Simulation summary

Compound; Symmetry; Theory; Remark; Result; lab value
monoclinic VW2Si6; C2/m, No. 12; PET-OMat-S (machine-learned potential); -; "G_Hill 150.2 GPa; VRH Young's modulus 359.8 GPa; isotropic Poisson ratio (VRH) 0.198; polycrystalline longitudinal elastic wave velocity v_l 7.030 km/s; S-wave velocity of the polycrystalline material 4.316 km/s; θ_D from the mean sound velocity 596.6 K"; -
orthorhombic CdZnSeTe; Pmm2, No. 25; PBE+D3(BJ); -; E_form -0.31 eV per atom; -
ferroelectric orthorhombic HfO2; -; SCAN; doubtful: it includes the strain energy of another functional's geometry; relative total energy (P21/c phase taken as zero) 21.82 meV per atom; -
tetragonal KEuCr4As4; P4/mmm, No. 123; PBE+U; -; E_form -0.34 eV per atom; -
monoclinic LiNbSO; Pm, No. 6; PBE; -; cell volume per atom 16.1 Å^3/atom; -
rhombohedral In; R-3m, No. 166; PBE; -; cell volume per atom 28.1 Å^3/atom; In (I4/mmm): volume = 26.02 Å³/atom (diffraction)
hexagonal CoAg; P-6m2, No. 187; r²SCAN; -; magnetic moment 0.89 Bohr magnetons per atom; -
rhombohedral MgOsO3; R-3, No. 148; MACE-MPA-0 (machine-learned potential); -; cell volume per atom 10.6 Å^3/atom; -